DFT results

orthorhombic In4AlP3Sb2 (#44), under 8 GPa pressure by DFT (r2SCAN) => volume 25 Å³ per atom
In3B3N4As2 (Amm2) by r²SCAN+D3(BJ) => volume 16 Å³ per atom
ThCr2Si2-type BaPd2As2, under 4.5 GPa pressure by HSE12s => volume 20 Å³ per atom
rhombohedral Ti6PdSn (#148) by DFT-PBEsol => volume 16 Å³ per atom
hexagonal iron monoboride (FeB) (#187), uniaxial [1-100] strain of +1.5% by HSE12s => volume 8 Å³ per atom; vs experiment: unstrained FeB (Pnma): volume 8.23 Å³/atom (300 K, diffraction)
Cs2AgAuS2 (P-6m2) by DFT-PBEsol => volume 28 Å³ per atom
tetragonal MgHg2S2Se (#107) by DFT-PBEsol => volume 21 Å³ per atom
HgTe (F-43m), -3% biaxial strain in the (110) plane by DFT-PBEsol => volume 33 Å³ per atom; vs experiment: unstrained HgTe (F-43m): volume 33.70 Å³/atom (diffraction)